DFT results

## intermetallic NbMoRuPt (space group F-43m)
GGA-PBEsol results
density of states within about 0.2 eV of the Fermi level: 1.104 states/eV per atom
mean Fermi velocity: 3.236 10⁵ m/s

## neptunium nickel silicide NpNi2Si2 (space group I4/mmm)
GGA-PBEsol results
remark: not the ground state
density of states within about 0.2 eV of the Fermi level: 1.935 states/eV per atom
spin polarisation near the Fermi level: 56.02 %
largest spin moment on one atom: 3.172 μB

## TaSi4C5 (space group P3m1)
SCAN results
density of states within about 0.2 eV of the Fermi level: 0.261 states/eV per atom

## ZrPd5Ga (space group P4/mmm)
r2SCAN meta-GGA results
density of states within about 0.2 eV of the Fermi level: 0.164 states/eV per atom
shear modulus (Hill average): 69.21 GPa
Young's modulus (Hill average): 182.4 GPa
elastic constant C11: 239.4 GPa
elastic constant C12: 133.4 GPa
elastic constant C13: 129.7 GPa

## intermetallic BaRh3Pb2 (space group P6/mmm), with the lattice vectors of BaRh3Sn2
rev-vdW-DF2 results
density of states within about 0.2 eV of the Fermi level: 0.372 states/eV per atom

## intermetallic CaAg (space group Pm-3m)
r2SCAN meta-GGA results
density of states within about 0.2 eV of the Fermi level: 0.737 states/eV per atom
mean Fermi velocity: 6.468 10⁵ m/s
shear modulus (Hill average): 17.05 GPa
Young's modulus (Hill average): 44.84 GPa
elastic constant C11: 59.57 GPa
elastic constant C12: 30.90 GPa

## intermetallic Hf2ReRh (space group P4/mmm)
rSCAN results
density of states within about 0.2 eV of the Fermi level: 0.299 states/eV per atom

## intermetallic Mn2NiIn3 (space group P4/mmm), under biaxial strain of +1% in the (110) plane
r2SCAN meta-GGA results
density of states within about 0.2 eV of the Fermi level: 0.516 states/eV per atom
spin polarisation near the Fermi level: -37.93 %
largest spin moment on one atom: 3.576 μB

## intermetallic Ru3Ga (space group Pm-3m)
MVS results
density of states within about 0.2 eV of the Fermi level: 1.348 states/eV per atom
mean Fermi velocity: 2.989 10⁵ m/s

## γ-Cu3Sn, at 12 GPa
PBEsol+D3(BJ) results
density of states within about 0.2 eV of the Fermi level: 0.192 states/eV per atom
mean Fermi velocity: 13.32 10⁵ m/s

## GaAl4N2As3 (space group R3m)
DFT-LDA results
density of states within about 0.2 eV of the Fermi level: 0.071 states/eV per atom

## intermetallic ZrCo2Ga (space group Fm-3m), with the lattice vectors of ZrPd2Ga
GGA-PBEsol results
density of states within about 0.2 eV of the Fermi level: 0.536 states/eV per atom
mean Fermi velocity: 3.100 10⁵ m/s
spin polarisation near the Fermi level: 54.37 %
largest spin moment on one atom: 0.722 μB

## Sc2Pd3Ag (space group P4mm), -2% biaxial strain in the (001) plane
r2SCAN+rVV10 results
density of states within about 0.2 eV of the Fermi level: 0.571 states/eV per atom

## intermetallic Cu8Ga (space group I4/mmm), under uniaxial strain of -1% in the [001] direction
WC results
density of states within about 0.2 eV of the Fermi level: 0.322 states/eV per atom

## intermetallic Ni5Pd2Zn (space group I4/mmm)
GGA-PBEsol results
density of states within about 0.2 eV of the Fermi level: 1.298 states/eV per atom
spin polarisation near the Fermi level: -59.36 %
largest spin moment on one atom: 0.500 μB

## intermetallic PdAu4Ag3 (space group I4/mmm), under biaxial strain of +1.2% in the (001) plane
HSE06 hybrid DFT results
density of states within about 0.2 eV of the Fermi level: 0.277 states/eV per atom
energy relative to the unstrained cell: 1.297 meV/atom
mean in-plane stress, positive in tension: 1.038 GPa

## intermetallic Al2Ni (space group I41/amd)
DFT-LDA results
density of states within about 0.2 eV of the Fermi level: 0.418 states/eV per atom

## intermetallic ZnAu2Ga (space group P63/mmc), at 10 GPa
vdW-DF3-opt2 results
density of states within about 0.2 eV of the Fermi level: 0.186 states/eV per atom

## gamma-MoC, under biaxial strain of +0.75% in the (0001) plane
SCAN results
density of states within about 0.2 eV of the Fermi level: 0.199 states/eV per atom
mean Fermi velocity: 5.806 10⁵ m/s
energy relative to the unstrained cell: 2.039 meV/atom
mean in-plane stress, positive in tension: 5.814 GPa

## chromium molybdenum oxide CrMoO6 (space group P4/mmm), at 7.5 GPa
r2SCAN+rVV10 results
density of states within about 0.2 eV of the Fermi level: 0.431 states/eV per atom

## manganese oxide MnO2 (space group Pnnm)
GGA-PBEsol results
density of states within about 0.2 eV of the Fermi level: 0.241 states/eV per atom
largest spin moment on one atom: 2.423 μB
measured: MnO2 (P42/mnm): ordered moment = 2.34 μB (for Mn)

## intermetallic Sc3PdNi2 (space group P4/mmm)
HSE06 hybrid DFT results
density of states within about 0.2 eV of the Fermi level: 0.493 states/eV per atom
shear modulus (Hill average): 55.32 GPa
Young's modulus (Hill average): 143.1 GPa
elastic constant C11: 209.4 GPa
elastic constant C12: 60.46 GPa
elastic constant C13: 71.17 GPa

## intermetallic MgLa2Co2 (space group Cmmm), under uniaxial strain of -1.2% in the [001] direction
GGA-PBEsol results
density of states within about 0.2 eV of the Fermi level: 1.220 states/eV per atom
spin polarisation near the Fermi level: -32.01 %
largest spin moment on one atom: 0.811 μB
energy relative to the unstrained cell: 0.666 meV/atom
uniaxial stress, positive in tension: -0.475 GPa

## titanium palladium platinum silicide Ti3PdPt2Si3 (space group P3m1)
r2SCAN meta-GGA results
remark: doubtful: the average over energy may be far from the value at the Fermi level itself, and can even change the other way
density of states within about 0.2 eV of the Fermi level: 0.478 states/eV per atom